Simulation summary

- orthorhombic NbSi$_{6}$W$_{2}$(001) surface (Fmmm), 20.5-Å-thick slab: PBEsol density of states within about 0.2 eV of the Fermi level 0.398 states/eV per atom
- monoclinic NbO$_{4}$Y(001) surface (P2/c), 10.5-Å-thick slab: BLYP electron affinity 3.50 eV
- orthorhombic AsGaInP(100) surface (Pmn2$_{1}$), 4.1-Å-thick slab: LDA electron affinity 3.83 eV
- CaMgSi (Pnma), (010) surface, 6.6 Å film: PBE ionization potential 3.29 eV
- cubic Ge$_{3}$Sn$_{5}$ (P$\bar{4}$3m): r2SCAN (remark: doubtful) density of states within about 0.4 eV of the Fermi level 0.065 states/eV per atom
- monoclinic ZrO2 (P21/c): PBE calculated smallest direct gap 3.721 eV [observed: smallest direct gap 5.3 eV (monoclinic, electron energy loss spectroscopy)]
- orthorhombic Ag$_{2}$S$_{3}$Ta$_{2}$Te$_{3}$ (Amm2): PBE density of states within about 0.4 eV of the Fermi level 0.186 states/eV per atom
- Pt2Si3 (P63/mmc), neutral Pt vacancy, 30-atom cell: r2SCAN density of states within about 0.4 eV of the Fermi level 0.226 states/eV per atom
- δ-TiH2 (Fm-3m), (111) surface, 5.1 Å film: r2SCAN density of states within about 0.2 eV of the Fermi level 0.596 states/eV per atom
- Ge2BiSbTe5 (Cm): PET-MAD-S 1.6 (machine-learned potential) formation energy -0.08 eV/atom
- orthorhombic CoFe$_{2}$Pt(110) surface (Pmmm), 8.5-Å-thick slab: PBEsol work function 4.97 eV
- hexagonal CSi(11$\bar{2}$0) surface (P$\bar{6}$m2), 7.7-Å-thick slab: PBEsol (remark: doubtful: it includes the strain energy of another functional's geometry) surface energy 1.99 J/m2 [observed: CSi (phase not stated): mean surface energy 2.8 J/m² (ceramic)]
- trigonal BrClCuLi(11$\bar{2}$0) surface (P3m1), 3.9-Å-thick slab: HSE06 ionization potential 6.30 eV
- SnSi4C3Ge2 (R3m), (11-20) surface, 7.0 Å film: PBE mean distance to the nearest neighbour 2.052 Å, distance between the film's outermost nuclei 7.029 Å, shortest distance between two atoms 1.807 Å
- Sr2TiSnO6 (I4/m), (100) surface, 5.6 Å film: PBEsol calculated smallest direct gap 3.180 eV
- xenotime O$_{4}$PY(110) surface, 7.3-Å-thick slab: PBE0 calculated band gap 7.03 eV [observed: bulk O4PY (I41/amd): optical gap 8.55 eV (powder, 7 K, exciton peak in VUV luminescence excitation spectrum)]
- orthorhombic As$_{2}$B$_{5}$P$_{3}$ (Imm2), $\mathrm{Ge_{P}}$ defect (site 2 of 2), substituted fraction x = 1/9: PBEsol calculated widest gap near the Fermi level 0.941 eV, calculated gap between filled and empty levels 0.000 eV
- hexagonal OZn (P6$_{3}$mc), $\mathrm{Cu_{Zn}}$ defect (site 1 of 2), dopant: Cu, 25%: TPSS (remark: doubtful) net spin moment of the cell 0.480 μB, largest spin moment on one atom 0.290 μB
- InGaN2 (Cm), (010) surface, 8.4 Å film: PBEsol electron affinity 4.74 eV
- PbSe (Cmcm), sheet, 2 layers: LDA ionization potential 4.75 eV
- trigonal Al$_{2}$In(10$\bar{1}$0) surface (P$\bar{3}$m1), 15.9-Å-thick slab: PBE mean distance to the nearest neighbour 2.860 Å, distance between the film's outermost nuclei 14.59 Å, shortest distance between two atoms 2.763 Å
- orthorhombic AgCoFe$_{2}$ (Pmmm): PBEsol magnetic moment 1.75 μB/atom
- rhombohedral Al$_{2}$CS(11$\bar{2}$0) surface (R3m), 6.9-Å-thick slab: HSE06@PBE calculated smallest direct gap 2.052 eV
- rock-salt SnTe(001) surface, 6.3-Å-thick slab: PBEsol electron affinity 3.39 eV [observed: SnTe (cubic, Fm-3m): electron affinity 4.5 eV (298 K)]
- rhombohedral Cl$_{6}$CrTi (R3): rev-vdW-DF2 lattice constant a 6.084 Å, lattice constant c 17.17 Å, density 2.830 g/cm³, mean distance to the nearest neighbour 2.370 Å, mean spacing of the layers 5.722 Å
- rhombohedral AsGaInSb(11$\bar{2}$0) surface (R3m), 8.5-Å-thick slab: LDA calculated smallest direct gap 0.828 eV
- rhombohedral Al$_{2}$O$_{6}$ScTi (R3): LAK (remark: doubtful: it includes the strain energy of another functional's geometry) formation energy -3.33 eV/atom
- orthorhombic Ag$_{2}$AsClTl$_{2}$(100) surface (Pmn2$_{1}$), 6.9-Å-thick slab: PBE calculated smallest direct gap 0.904 eV
- Ti2VFe3 (P-3m1): PBEsol magnetic moment 0.10 μB/atom
- D0a AlCu$_{3}$, $\mathrm{v_{Al}}$ (q = 0) defect, cell size N$_{atoms}$ = 32: r2SCAN mean outward shift of the defect site's first shell of neighbours -0.026 Å, largest shift of a host atom 0.049 Å
- monoclinic BiS$_{3}$Sb$_{3}$Se$_{2}$Te (Cm): PET-OMAD-S+D3(BJ) (machine-learned potential) shear modulus (Hill average) 26.43 GPa, Young's modulus (Hill average) 66.76 GPa, highest zone-centre vibration of the computed cell 270.1 cm⁻¹, energy of mixing from BiSb3Se2Te4 and BiSb3Se2S4 in the Cm structure 35.91 meV/atom, Poisson's ratio (Hill average) 0.263
- NiCu2 (Immm), (010) surface, 3.6 Å film: PBEsol (remark: doubtful: it includes the strain energy of another functional's geometry) surface energy 2.40 J/m2